Simulation summary

Calculations on the Fr1 In1 O2 (1 1 0) surface in I-42d (20.2 Å thick film) with DFT-HSE06 yield a specific surface energy of 0.7 J m-2. With DFT-PBEsol, we obtain for the neutral N interstitial in Fe3 Ge2 La1 in P6_3/mmc (36-atom host supercell) a DOS within ~0.4 eV of EF of 0.786 states/eV per atom, a spin polarization near EF of -20.22 % and a maximum site-projected spin moment of 2.509 μB. Calculations on Se substituting for Sb (next to 1 Ga and 3 In) in In2Ga3PSb4 in Cm (1 in 12) with DFT-PBEsol yield a calculated HOMO-LUMO gap of 0.000 eV. With DFT-PBEsol, we obtain for lanthanum fluorosulfide (LaSF) in P-6m2 a cell volume per atom of 19 Å3/atom. In experiments on LaSF (P4/nmm), the volume is 18.96 Å³/atom (diffraction). Calculations on PdPt3Sn8 in Pm-3m with r2SCAN-L yield a heat of formation of -0.4 eV atom⁻¹. With DFT-HSE06, we obtain for the Cd1 Mg1 Te4 Zn2 (11-20) surface in P3m1 (8.8 Å thick film) a specific surface energy of 0.2 J m-2. Calculations on a Ga substitutional on Ge in Ge1 N1 Ti2 in R-3m (on 1 of 7 sublattice sites) with DFT (LDA) yield a DOS within ~0.4 eV of EF of 0.653 states/eV per atom. Calculations on Al2 Mn1 V1 in F-43m with SevenNet-0 (machine-learned potential) yield a heat of formation of -0.2 eV atom⁻¹. With EV93, we obtain for In3 Se1 in R-3m a DOS within ~0.2 eV of EF of 0.385 states/eV per atom and a mean Fermi velocity ⟨vF⟩ of 8.784 10⁵ m/s. Calculations on a Ti substitutional on Mo in Mo1 Ru1 Ta1 V1 in P4mm (on 1 of 8 sublattice sites) with HSE12s yield a DOS within ~0.4 eV of EF of 0.387 states/eV per atom. Calculations on a neutral Ti-on-W antisite defect in C4 Hf2 Ti1 W1 in R3m (32-atom cell, μi = μi(pure element)) with DFT-PBEsol yield a ΔEf of -2.1 eV. With DFT-r2SCAN, we obtain for the trirutile-type lithium hexafluorogermanate (0 0 1) surface (8.8 Å thick film) a CBM depth below vacuum of 1.5 eV.